Computed values

HSE03 run on tetragonal AgInSb in I4mm finished: calculated band gap = 0.0 eV
DFT-PBEsol run on Ti2Co5NiAl4 in I4/mmm, +1.5% uniaxial strain along [001], other dimensions held finished: calculated band gap = 0.0 eV
hybrid DFT (HSE06) run on orthorhombic SrCaGeO4 in Cmcm finished: calculated band gap = 4.7 eV
DFT (r2SCAN) run on Tl2GeSe3 in P-1, +1.5% biaxial strain in the (001) plane finished: calculated band gap = 1.5 eV; vs observed: unstrained Tl2GeSe3 (triclinic, P-1): band gap 1.7 eV
HISS run on triclinic C8H26Ga2N4 in P-1 finished: calculated band gap = 5.4 eV
sX-LDA run on cubic LiNbCoAl in F-43m finished: calculated band gap = 0.5 eV
BEEF-vdW run on V2CrFe in Fm-3m finished: calculated band gap = 0.0 eV
DD-r2SCANH run on 2H-molybdenum ditelluride in P63/mmc, [11-20], [0001] shear strain component = +3% finished: calculated band gap = 1.1 eV; vs observed: unstrained MoTe2 (2H, P63/mmc): band gap 1.0 eV (indirect, bulk)
hybrid DFT (HSE06) run on tetragonal La2S2Te in I4/mmm finished: calculated band gap = 1.9 eV
HISS+SOC run on orthorhombic Ti4MnCo in Cmmm finished: calculated band gap = 0.0 eV
GW (G0W0 from r2SCAN) run on chalcopyrite magnesium silicon arsenide in I-42d, [100], [001] shear strain component = +1.5% finished: calculated band gap = 1.9 eV; vs observed: unstrained MgSiAs2 (I-42d): band gap 1.83 eV
DFT-PBEsol run on RuNi5 in Amm2, +1.2% biaxial strain in the (010) plane finished: calculated band gap = 0.0 eV
DFT-PBEsol run on cubic ScMnNi4 in F-43m finished: calculated band gap = 0.0 eV
PBEsol+DMFT run on Hf3Nb3N4O6 in Amm2 finished: calculated band gap = 0.0 eV
DFT-PBEsol run on cubic MoPd3 in Pm-3m finished: calculated band gap = 0.0 eV
DFT (LDA) run on AsAl3N2P2 in P3m1, on the lattice of InAl3N2P2 finished: calculated band gap = 0.0 eV
LAK run on tetragonal V2Cr3 in I4/mmm, -1% (001) biaxial strain finished: calculated band gap = 0.0 eV
hybrid DFT (HSE06) run on orthorhombic Ca2In in Cmcm, pressurized to 4.5 GPa finished: calculated band gap = 0.0 eV
r2SCAN-L run on Sn2Ge3S2Se3 in R3m (remark: doubtful: the gap is so narrow that the bands may be crossed or inverted) finished: calculated band gap = 0.1 eV
DFT (r2SCAN) run on V4TiC5 in R-3m, -2% biaxial strain in the (0001) plane finished: calculated band gap = 0.0 eV
r2SCAN0 run on C14H10N4O4 in P-1 finished: calculated band gap = 5.3 eV
hybrid DFT (HSE06) run on orthorhombic La4GeSi3 in Pmm2, +1.5% biaxial strain parallel to (001), zero out-of-plane strain finished: calculated band gap = 0.0 eV
MS2 run on PbNbF6 in Fm-3m finished: calculated band gap = 0.0 eV
HSE06+D3(BJ) run on Si2HCl5 in P21/c finished: calculated band gap = 6.0 eV